Simulation summary

1. orthorhombic tridymite (SiO2) (C2221), -2.4% biaxial strain in the (100) plane: DFT (PBEsol) longest center-to-vertex distance in the Si coordination polyhedron 1.624 Å, out-of-plane strain normal to (100) -1.161 %
2. rock-salt yttrium nitride: WC mean atomic volume 14.4 Å³ per atom; vs experiment: volume 14.65 Å³/atom (diffraction)
3. delta-WN (P-6m2), -1.5% biaxial strain in the (11-20) plane: CHGNet 0.3.0 (machine-learned potential) (remark: without LO-TO splitting) highest Γ-point phonon frequency 320 cm⁻¹
4. WS2, sheet, +2% biaxial strain in its plane: WC ΔE vs. the undeformed cell 11.91 meV atom⁻¹, average in-plane stress (tensile positive) 3.420 N/m
5. MnCl2 (C2/m), -3% biaxial strain in the (001) plane, other dimensions held: HSE06 hybrid DFT largest atomic spin magnetic moment 4.448 Bohr magnetons
6. wurtzite BeO (P63mc), +1% uniaxial strain along [11-20]: Tersoff (force field) ΔE vs. the undeformed cell 1.010 meV atom⁻¹, stress along the uniaxial loading direction (positive for tension) 4.367 GPa
7. orthorhombic Pt2Ge (No. 62): PET-OMat-S (machine-learned potential) mean atomic volume 16.0 Å³ per atom
8. TiVMnRu (P4mm): PET-OMat-S (machine-learned potential) B0 210 GPa